- LiBa₂AgP₂ (P6̄m2): DFT (PBEsol) formation energy -0.86 eV atom⁻¹
- PbSi₉ (Imm2): PET-OMAD-S (machine-learned potential) frequency of the lowest Γ-point optical mode (negative values denote imaginary frequencies) 52.21 cm⁻¹, κl,avg (300 K) 20.15 W/m·K, lattice thermal conductivity (κxx + κyy + κzz)/3 at 300 K with one isotope per element 20.61 W/m·K
- aluminum antimonide (AlSb) (P6₃/mmc), (0001)-plane biaxial strain: +1%: MACE-MPA-0 (machine-learned potential) (remark: without LO-TO splitting) highest Γ-point phonon frequency 223 cm⁻¹; vs experiment: unstrained AlSb (F-43m): highest zone-centre phonon 319 cm⁻¹ (infrared reststrahlen reflectivity)
- NbZn (P4/mmm): DFT (r2SCAN) cell volume per atom 15.9 Å³/atom
- SnPbGe10 (Cm): DFT (r2SCAN) average DOS within approximately ±0.4 eV of the Fermi level 0.078 states/eV per atom, highest zone-center phonon frequency of the computed cell 276.0 cm⁻¹, mixing enthalpy with respect to P3m1 SnGe₅ and P3m1 PbGe₅ 1.211 meV atom⁻¹
- Pt5Au (P4/mmm), -1.2% biaxial strain in the (001) plane: DFT (r2SCAN) unit-cell parameter a 2.759 angstrom, c lattice constant 12.26 angstrom, crystal density 20.86 g cm⁻³, ⟨dNN⟩ 2.759 angstrom, shortest center-to-vertex distance in the Pt coordination polyhedron 2.759 angstrom, maximum first-shell bond length around platinum 2.896 angstrom
- IrPt (Pmma), on the lattice of CoPt: HSEsol frequency of the lowest Γ-point optical mode (negative values denote imaginary frequencies) 87.72 cm⁻¹
- Y₂S (P4/nmm), lattice parameters set to Sc₂S values: DFT (r2SCAN) ⟨dNN⟩ 2.613 angstrom, average first-shell bond length around the Y site 2.612 angstrom